Simulation summary

PaCl4 [I41/amd] / LDA / magnetic moment 0.20 μB per atom
PbSiGe6 [Amm2], -1.6% uniaxial strain along [010] / GFN1-xTB (tight binding) / energy relative to the unstrained cell 1.687 meV/atom / uniaxial stress, positive in tension -1.242 GPa
ordered Si0.5Ge0.5 [P21] / GFN1-xTB (tight binding) / theoretical band gap 0.29 eV; vs measured: Si0.5Ge0.5 (alloy, amorphous): optical gap 1.43 eV (film, hydrogenated a-Si,Ge:H, about 50 at.% Ge, magnetron sputtered, Tauc plot)
anatase IrO2 / LDA (remark: doubtful: it includes the strain energy of another functional's geometry) / formation energy -0.87 eV per atom; vs measured: IrO2 (tetragonal, P42/mnm): formation enthalpy -249.4 kJ/mol (298 K)
LuScO3 [R3m] / MACE-MPA-0 (machine-learned potential) / volume 13.3 Å³ per atom
Ba2YTaO6 [Fm-3m], -2% uniaxial strain along [110] / HSE06@PBE / theoretical band gap 5.05 eV; vs measured: unstrained Ba2YTaO6 (Fm-3m): band gap 4.6 eV (powder, diffuse reflectance)
Be5Fe2Al4 [C2/m], +2.4% biaxial strain in the (001) plane / PBE / lattice constant a 7.716 Å / lattice constant b 4.477 Å / lattice constant c 7.727 Å / density 3.401 g/cm³ / mean distance to the nearest neighbour 2.338 Å / shortest distance from Al to its first shell of neighbours 2.484 Å
Cu6AsPO8 [P23] / LDA (remark: doubtful: it includes the strain energy of another functional's geometry) / formation energy -1.00 eV per atom
NiSb [Cmcm] / PW91 / density of states within about 0.4 eV of the Fermi level 0.593 states/eV per atom
TiW2NbCo8 [R3m] / MACE-MPA-0 (machine-learned potential) / lowest optical phonon at the zone centre (negative if imaginary) 69.85 cm⁻¹
wurtzite AlAs [P63mc], -1.2% uniaxial strain along [11-20] / PBEsol / static dielectric constant 11.5; vs measured: unstrained AlAs (zincblende, F-43m): static permittivity 10.1 (300 K)
cubic BaTiO3 [Pm-3m], +2.4% biaxial strain in the (001) plane / PBEsol (remark: doubtful) / hole mass (harmonic mean over directions) 1.162 m_e
diamond (C) / GW (G0W0 from PBE) / theoretical smallest direct gap 7.330 eV; vs measured: smallest direct gap 7.3 eV (ultraviolet reflectance with Kramers-Kronig analysis)
Ca2TiSnO6 [P4/mmm] / PBEsol+U (remark: doubtful) / electron effective mass 0.73 electron masses
Pb7Bi4Se13 [C2/m], -1% uniaxial strain along [100] / GFN1-xTB (tight binding) / volume 26.0 Å³ per atom; vs measured: unstrained Pb7Bi4Se13 (C2/m): volume 28.43 Å³/atom (100 K, diffraction)
MgCdGa4O8 [F-43m] / PBEsol+D3 (remark: doubtful) / hole mass (harmonic mean over directions) 3.362 m_e